Q: What does PBEsol give for Ga3P2Sb in I-4m2 (remark: without LO-TO splitting)?
A: The ω_max(Γ) is 343 cm^-1.
When Ga3P2Sb (alloy, F-43m) is measured, the highest zone-centre phonon is 335 cm⁻¹ (film, Raman scattering).

Q: What does LDA give for B11 ZrAg in P4/nmm (+3.6% uniaxial strain along [110], other dimensions held)?
A: The average DOS within approximately ±0.2 eV of the Fermi level is 0.568 states/eV per atom, the Fermi-surface average of vF is 4.747 10⁵ m/s, the energy relative to the unstrained structure is 16.08 meV/atom and the uniaxial stress (+ tensile, − compressive) is 7.247 GPa.